PBEsol gives MoPdSi<sub>2</sub> [P4/mmm] a bulk modulus of 199 GPa.

LDA predicts that rocksalt ScAs has a density of states within about 0.2 eV of the Fermi level of 0.139 states/eV per atom, a shear modulus (Hill average) of 60.86 GPa, a Young's modulus (Hill average) of 151.8 GPa, an elastic constant C11 of 233.4 GPa, an elastic constant C12 of 33.22 GPa and an elastic constant C44 of 43.11 GPa.

PBE predicts that alpha-Sn [Fd-3m] (at 4 GPa) has a calculated band gap of 0.00 eV. In the lab, Sn (α (gray tin), Fd-3m) at ambient pressure shows a band gap of 0.0 eV (zero-gap).

LDA predicts that rosiaite (PbSb<sub>2</sub>O<sub>6</sub>) (+2% (0001) biaxial strain) has a calculated band gap of 1.59 eV. In experiments on PbSb2O6 (P-31m), the optical gap is 3.54 eV (taking the edge as indirect, at an unstated temperature, by diffuse reflectance, on a powder).

PET-OMAD-S (machine-learned potential) gives SrCd2Si2 [P-3m1] a formation energy of -0.03 eV/atom.

PBEsol gives ordered Hf<sub>0.5</sub>Zr<sub>0.5</sub>Ni<sub>2</sub>Si<sub>2</sub> [Cmmm] a density of 7.688 g/cm³, a mean distance to the nearest neighbour of 2.369 Å, a lattice constant a of 5.266 Å, a lattice constant b of 9.613 Å, a lattice constant c of 5.263 Å and a mean distance from Zr to its 16 nearest neighbours of 2.957 Å.

PET-OMAD-S (machine-learned potential) predicts that hcp Zn [P63/mmc] has a volume of 14.2 Å³/atom. Measurements on it find a volume of 15.21 Å³/atom (diffraction).

PBEsol gives PtGa [P2<sub>1</sub>3] (remark: without LO-TO splitting) a highest zone-center phonon of 229 cm-1.